First-principles data

Task: estimate the r2SCAN+rVV10 result for Zr<sub>5</sub>Se<sub>6</sub>Te<sub>4</sub> (space group P-3m1, #164) (+0.5% isotropic strain within the (0001) plane).
Answer: cell volume per atom 27.9 Å³ per atom

Q: What does r²SCAN give for Sc<sub>6</sub>CuTeSe (space group P-62m, #189)?
A: The cell volume per atom is 20.9 Å³ per atom.

Q: What does PET-OMat-S (machine-learned potential) give for Mn<sub>5</sub>B<sub>2</sub> (space group C2/c, #15)?
A: The cell volume per atom is 9.4 Å³ per atom.

Task: estimate the MACE-MPA-0 (machine-learned potential) result for Fe<sub>3</sub>As (space group Pm-3n, #223).
Answer: cell volume per atom 12.1 Å³ per atom

Q: What does rVV10 give for NbSe<sub>2</sub> (space group Fmm2, #42)?
A: The cell volume per atom is 23.0 Å³ per atom.
Experimentally, NbSe2 (P-6m2) has a volume of 22.24 Å³/atom (diffraction).

Task: estimate the r²SCAN result for Mg<sub>2</sub>Cu<sub>4</sub>SiGeS<sub>6</sub>Se<sub>2</sub> (space group Cm, #8) (under 20 GPa).
Answer: cell volume per atom 15.9 Å³ per atom

Q: What does GGA-PBEsol give for Ta<sub>5</sub>W<sub>3</sub> (space group P4/mmm, #123) (uniaxial [001] strain of -1.6%)?
A: The cell volume per atom is 16.7 Å³ per atom.

Task: estimate the r²SCAN result for Mg<sub>5</sub>Zr<sub>4</sub> (space group I4/mmm, #139) (-1% isotropic strain within the (110) plane).
Answer: cell volume per atom 22.5 Å³ per atom